Simulation summary

GGA-PBE gives Hf2Zr3O10 (I4/mmm) (+3% biaxial strain in the (001) plane) (remark: doubtful) an elastic strain energy of 34.30 meV/atom.
SevenNet-l3i5 (machine-learned potential) predicts that La2Au4CdGe (R-3m) (remark: doubtful: it relaxed to a cell whose proportions differ from the given one's by over 8%) has a K0 of 75 GPa.
GGA-PBEsol gives LaGaO3 (Imma, no. 74) a K0 of 179 GPa. Measurements on LaGaO3 (Pnma) find a bulk modulus of 165 GPa (second-order Birch-Murnaghan fit to published V-P data).
DFT-LDA predicts that PbSnP2 (P-6m2, no. 187) has a density of 6.163 g cm⁻³, a mean nearest-neighbour (NN) spacing of 2.698 Å, a unit-cell edge length a of 4.673 Å, a unit cell dimension c of 5.526 Å and an average of the 5 shortest interatomic distances from the P site of 2.724 Å.